First-principles data

Compound; Space group; Case; Functional; Remark; Result; lab value
Sn2CaK2S4 (010); C2/m; 4.0 Å film; PBEsol; -; E_vac − E_VBM 4.6 eV; -
CdIrAl2; Cmcm; -; PET-MAD-S 1.6 (machine-learned potential); -; cell volume per atom 17 Å³ per atom; -
perovskite RuYO3; -; -; PBEsol+DMFT; -; "long-time d-shell moment in the paramagnet (maximum over sites) 0.820 μB; max. d-shell μ_inst 1.417 μB"; -
InAgGeS4; I-4; Cl replacing S (Cl_{S}), 1 in 20; LDA; -; "net spin magnetisation per cell 1 μB; largest atomic spin magnetic moment 0.390 μB"; -
Fe8Pt2NiPd; C2/m; -; PBEsol; -; cell volume per atom 12 Å³ per atom; -
PtMn3; Pm-3m; Co replacing Mn (Co_{Mn}), 1 in 24; PBEsol; doubtful; "cell length a 3.646 Å; mean distance between the dopant and its 12 nearest neighbours 2.571 Å; lattice volume change on a per-atom basis 4.594 %"; -
NiCo2TiSi2 (010); P2_1/m; 3.6 Å film; MACE-MPA-0 (machine-learned potential); -; surface energy 2.1 J/m²; -
BiPd2 (110); Cmc2_1; 10.1 Å film; HSE06; doubtful: it includes the strain energy of another functional's geometry; surface energy 0.7 J/m²; -
SnPd2Se3; P-3m1; -; PET-OMat-S (machine-learned potential); -; K0 53 GPa; -
TaGaO4 (010); Pnc2; 11.6 Å film; r²SCAN; -; computed Eg 3.8 eV; bulk TaGaO4 (P2/c): band gap = 4.61 eV (powder, diffuse reflectance)
Sc2HfB6; P6/mmm; (10-10) surface, 18.8 Å film; r²SCAN; -; computed Eg 0.0 eV; -
ZnMg4Sr5 (101); P4/mmm; 11.9 Å film; HSE06; -; computed Eg 0.0 eV; -
Ga3U; Pm-3m; neutral B in an interstitial position (B_{i}), 32-atom cell; PBEsol; -; "average DOS within approximately ±0.4 eV of the Fermi level 1.222 states/eV per atom; net spin magnetisation per cell 0.000 μB; largest atomic spin magnetic moment 1.935 μB"; -
Cd2BaCs2Se4 (010); C2/m; 6.7 Å film; PBEsol; -; EA 2.9 eV; -
CaHf11Al4N4; Cm; -; mBEEF; -; average DOS within approximately ±0.4 eV of the Fermi level 0.493 states/eV per atom; -
W2Si; I4/mcm; Sn substituting for Si, 1 in 8; r²SCAN; -; average DOS within approximately ±0.4 eV of the Fermi level 0.551 states/eV per atom; -
AlCoHf; P31m; Ru replacing Co (Ru_{Co}) (9-fold site), 1 in 9; HSE06; doubtful: it includes the strain energy of another functional's geometry; substitution energy -0.9 eV; -
Al2Ni3PdHf2; P-4m2; Fe replacing Ni (Fe_{Ni}) (site 2 of 3), 1 in 12; HSE06; -; average DOS within approximately ±0.4 eV of the Fermi level 0.424 states/eV per atom; -
SnCo2Mn; P4/mmm; neutral Co-on-Mn antisite defect (Co_{Mn}), 32-atom cell; r²SCAN; -; "mean outward relaxation of the nearest neighbours around the defect -0.019 Å; maximum host-atom displacement Δr_max 0.058 Å"; -
InPt2MgBa; I-4m2; -; PBEsol; -; "average DOS within approximately ±0.4 eV of the Fermi level 0.470 states/eV per atom; arithmetic mean of the Voigt and Reuss shear moduli 24.07 GPa; Young's modulus E in the Hill approximation 65.67 GPa; second-order elastic constant C11 104.1 GPa; second-order elastic constant C12 54.91 GPa; second-order elastic constant C13 72.07 GPa"; -
Hg2Cd5Zn3Se2Te8; Pm; -; BEEF-vdW; doubtful: it includes the strain energy of another functional's geometry; ΔH_mix relative to Cd4HgSeTe4 (R3m) and Zn4HgSeTe4 (R3m) 10.73 meV atom⁻¹; -
Ga7AlAs8; Cmm2; C substituting for As (site 1 of 4), 1 in 16; SevenNet-l3i5 (machine-learned potential); -; substitution energy 2.2 eV; -
CuCa4; P-1; Li replacing Cu (Li_{Cu}), 1 in 6; PBEsol; -; average DOS within approximately ±0.4 eV of the Fermi level 1.030 states/eV per atom; -
AlHg2KS4 (010); I222; 11.2 Å film; r²SCAN; -; EA 4.2 eV; -